Calculated properties

Within r2SCAN+U, rhombohedral Cs₂Fe₂HfO₃(PO₄)₂ (R32) is found to have a V/N of 16 Å3/atom.
Within r2SCAN, tetragonal SrCoSb₂S₅ (I4/mcm) is found to have a net spin moment of 0.0 Bohr magnetons per atom.
orthorhombic Cr₃Rh₅ (Amm2) (j: 0.85, double counting: fixed, bands: r2scan, kelvin: 600) was studied in r2SCAN+DMFT at 600 K with J = 0.85 eV and a fixed double counting, where its magnetic-ion contribution to the states at the poorer edge of the DMFT gap (0 if there is no gap or a wide band sets it) equals 0.00 %.
Within r2SCAN+rVV10, monoclinic ordered In₀.₅Ga₀.₅Sb₂ (C2/m) is found to have a net spin moment of 0.0 Bohr magnetons per atom.
Within r2SCAN, CuIn2Ge2N5 (P21) is found to have a formation enthalpy of -0.1 eV atom⁻¹.
monoclinic Al₂SiO₅ (Cc) was studied in r2SCAN, where its ρ equals 3.98 g cm⁻³, its energy relative to competing phases equals 89 meV atom⁻¹ and its cohesive energy of the solid equals 6.38 eV atom⁻¹. When Al2SiO5 (andalusite, Pnnm) is measured, the density is 3.2 g/cm³ (293 K).
Within r2SCAN+rVV10, monoclinic YCuTeS (P2₁/c) is found to have a net spin moment of 0.0 Bohr magnetons per atom.
LaNdMn2As2Te2 (Pmm2) was studied in r2SCAN+rVV10, where its V/N equals 27 Å3/atom.
hexagonal Mo₃GaC₂ (P-6m2) was studied in r2SCAN, where its ρ equals 8.72 g cm⁻³, its energy relative to competing phases equals 70 meV atom⁻¹, its cohesive energy of the solid equals 5.92 eV atom⁻¹ and its total DOS at the Fermi energy equals 0.38 per eV per atom.
Within r2SCAN+U, monoclinic CuCd₃Os₄O₁₄ (C2) is found to have a calculated band gap of 0.4 eV.
rhombohedral Cs₄MnCl₆ (R-3c) was studied in r2SCAN+U+rVV10, where its formation enthalpy equals -2.1 eV atom⁻¹.
monoclinic SrIr₂O₅ (C2/m) was studied in r2SCAN, where its formation enthalpy equals -1.4 eV atom⁻¹.
Within r2SCAN, VTcO4 (I41md) is found to have a net spin moment of 0.0 Bohr magnetons per atom.
MgSb2SiTe6 (R-3m) was studied in r2SCAN+rVV10, where its V/N equals 30 Å3/atom.
Within r2SCAN, tetragonal SrScO (P4/nmm) is found to have a V/N of 20 Å3/atom.
Within revTPSS, rutile iron dioxide is found to have a V/N of 9 Å3/atom. In the lab, FeO2 (P1) shows a volume of 14.21 Å³/atom (diffraction).